Calculated properties

monoclinic Ti2TaNbN4 (P2/m), under an applied pressure of 8 GPa by GGA-PBEsol -> density of states within about 0.2 eV of the Fermi level 0.424 states/eV per atom
TaNbCN (P3m1) by GGA-PBE -> volume 11.0 Å³/atom
monoclinic ordered InP0.375As0.625 (Pm), (001) biaxial strain, ε = -1% by r²SCAN -> lattice constant a 7.310 Å, lattice constant b 4.223 Å, lattice constant c 14.22 Å, density 5.321 g/cm³, mean distance to the nearest neighbour 2.579 Å, shortest distance from As to its first shell of neighbours 2.606 Å
cubic perovskite RbNbO3 by r²SCAN+rVV10 -> volume 13.1 Å³/atom; vs observed: RbNbO3 (P-1): volume 17.24 Å³/atom (diffraction)
Ta4AlTe4Se4 (F-43m) by GGA-PBE (remark: doubtful) -> density of states within about 0.4 eV of the Fermi level 0.422 states/eV per atom
trigonal TiO2 (P3_121), (0001) biaxial strain, ε = +2% by Buckingham (force field) -> energy relative to the unstrained cell 1.915 meV/atom, mean in-plane stress, positive in tension 0.726 GPa
monoclinic ZnCdBi4O12 (Pm), (100) biaxial strain, ε = -0.8% by GGA-PBE (remark: doubtful: the gap is so narrow that the bands may be crossed or inverted) -> calculated smallest direct gap 0.078 eV
hexagonal RhCo4Ag (P-6), (10-10) biaxial strain, ε = +4.5% by GGA-PBE -> density of states within about 0.2 eV of the Fermi level 0.988 states/eV per atom, spin polarisation near the Fermi level -70.71 %, largest spin moment on one atom 1.854 μB, energy relative to the unstrained cell 44.57 meV/atom, mean in-plane stress, positive in tension 11.88 GPa
Pb2ZrTiO6 (Pmm2) by GGA-PBE -> volume 14.4 Å³/atom
InGaSeTe, freestanding sheet by PBE0@PBE (remark: doubtful) -> electron affinity 3.81 eV
rhombohedral Ti2Pd2AlP (R3m) by r²SCAN (remark: doubtful) -> hole mass (harmonic mean over directions) 0.857 m_e
In3Al2P3As2 (Cm) by GGA-PBEsol -> shortest distance from Al to its first shell of neighbours 2.364 Å, longest distance from Al to its first shell of neighbours 2.454 Å
trigonal ordered Ga0.75Al0.25As (P3m1) by HSE06@PBE -> calculated band gap 1.37 eV; vs observed: Ga0.75Al0.25As (alloy, F-43m): band gap 1.81 eV (film, 300 K, direct, reflectivity)
KScZr2O6 (Amm2) by GGA-PBEsol -> hole mass (harmonic mean over directions) 1.798 m_e
Ni4TiSiO8 (F-43m) by SevenNet-l3i5 (machine-learned potential) -> volume 10.1 Å³/atom
monoclinic TaW2Mo2 (C2/m), (001) biaxial strain, ε = -0.8% by EAM (force field) -> energy relative to the unstrained cell 2.984 meV/atom, mean in-plane stress, positive in tension -3.718 GPa